compound, space group, case, functional, volume [A^3/atom], expt.
trigonal V2Cr2GaSnC2, P3m1, 1 + 1 superlattice, DFT-PBEsol, 12, -
Nb2Ru3Ge2, R3m, -, DFT-r2SCAN, 16, -
TiFe2Ga, P4/mmm, -, PET-OMat-S (machine-learned potential), 13, TiFe2Ga (Fm-3m): volume 12.54 Å³/atom (diffraction)
body-centered cubic palladium, -, -, PET-OMat-S (machine-learned potential), 15, Pd (Fm-3m): volume 14.71 Å³/atom (diffraction)